[r2SCAN] cubic BaFeO₃ (space group Pm3̄m), ε_[111] = -2.4%, uniaxial: magnetic moment per atom = 0.8 μ_B/atom; vs expt.: unstrained BaFeO3 (cubic perovskite, Pm-3m): saturation moment per atom 0.7 μB (powder, in a saturating field, magnetisation)
[PBEsol] monoclinic intermetallic EuAuAg (space group C2/m): magnetic moment per atom = 2.3 μ_B/atom
[PBEsol] tetragonal CrNi₂AuN (chromium nickel gold nitride) (space group P4/mmm) (remark: not the ground state): magnetic moment per atom = 0.5 μ_B/atom
[PBEsol] tetragonal intermetallic W₂CoPt₂Ni (space group P4mm), at the lattice parameters of Fe₂CoPt₂Ni: magnetic moment per atom = 0.3 μ_B/atom
[r2SCAN] rhombohedral intermetallic MgTi₃Cu₄ (space group R3̄m): magnetic moment per atom = 0.3 μ_B/atom
[PBEsol] cubic intermetallic MgMnRhPt (space group F4̄3m): magnetic moment per atom = 1.1 μ_B/atom
[BEEF-vdW] monoclinic CuF₄Ge (space group C2/c), at p = 3 GPa: magnetic moment per atom = 0.2 μ_B/atom
[LDA] CoNiCl6 (space group P-31m): magnetic moment per atom = 0.1 μ_B/atom
[PBEsol] tetragonal As₄CdFeGe₂ (space group I4̄): magnetic moment per atom = 0.4 μ_B/atom
[PBEsol+SOC] hexagonal Mn₃Sn (space group P6₃/mmc): magnetic moment per atom = 2.4 μ_B/atom
[HSE06] tetragonal VTiTaO₆ (vanadium titanium tantalum oxide) (space group P4₂nm): magnetic moment per atom = 0.2 μ_B/atom
[HSE06] orthorhombic CsUZrTe₅ (cesium uranium zirconium telluride) (space group Pmma), sheared by +1.5% between the [001] and [010] axes (remark: doubtful): magnetic moment per atom = 0.2 μ_B/atom
[PBEsol+SOC] orthorhombic intermetallic VRuCoNi (space group Pmmm): magnetic moment per atom = 0.2 μ_B/atom
[HSE06] CrMnCo4Al2 (space group R-3m): magnetic moment per atom = 1.1 μ_B/atom
[PBEsol] full-Heusler DyPbPd₂: magnetic moment per atom = 1.2 μ_B/atom
[EV93] tetragonal intermetallic InMn₂Rh₃ (space group P4/mmm), ε_[001] = -1.6%, uniaxial: magnetic moment per atom = 1.4 μ_B/atom
[rMS-RPBEl] EuMnAlIn2 (space group P4/mmm): magnetic moment per atom = 1.8 μ_B/atom
[PBEsol] trigonal KCdCrBr₆ (potassium cadmium chromium bromide) (space group P312), biaxial ε_∥ = +1%, (0001) plane: magnetic moment per atom = 0.3 μ_B/atom
[PBEsol] rhombohedral BMnO₃ (space group R3̄c), at the lattice parameters of YbBO₃: magnetic moment per atom = 0.8 μ_B/atom
[BEEF-vdW] monoclinic Pd₆MnNiS₈ (palladium manganese nickel sulfide) (space group P2/m), ε_[100] = +1%, uniaxial: magnetic moment per atom = 0.2 μ_B/atom
[LDA] RuCo3 (space group P4/mmm), on the lattice of FeCo3: magnetic moment per atom = 1.1 μ_B/atom
[r2SCAN] monoclinic intermetallic MnFe₂Ni₈ (space group C2/m), ε_[100] = +2.4%, uniaxial: magnetic moment per atom = 1.3 μ_B/atom
[PBEsol] Ca3NiTiO6 (space group R-3c), on the lattice of Ca3NiMnO6: magnetic moment per atom = 0.2 μ_B/atom
[HSE06] rhombohedral Ge₃MnS₂Te₂ (space group R3̄m): magnetic moment per atom = 0.6 μ_B/atom
[r²SCAN-L] orthorhombic intermetallic TaRhCoPt (space group Pmmm): magnetic moment per atom = 0.2 μ_B/atom
[r2SCAN] hexagonal intermetallic TiZnSn (space group P6₃/mmc): magnetic moment per atom = 0.3 μ_B/atom
[SOGGA11] VCr2CoRh4 (space group I4/mmm), at 6 GPa: magnetic moment per atom = 0.1 μ_B/atom
[SCAN+rVV10] B2 NiO (remark: not the ground state): magnetic moment per atom = 1.0 μ_B/atom
[N12] MgAgAs-type ErNiSb: magnetic moment per atom = 0.9 μ_B/atom
[AM05] Y2Co4In3 (space group P-3m1): magnetic moment per atom = 0.3 μ_B/atom
[PBEsol] MnCoGe (space group I4mm): magnetic moment per atom = 1.0 μ_B/atom; vs expt.: MnCoGe (TiNiSi type, Pnma): saturation moment per atom 1.29 μB
[PBEsol] rhombohedral intermetallic Fe₃Pt₂Ni₃ (space group R3m): magnetic moment per atom = 1.3 μ_B/atom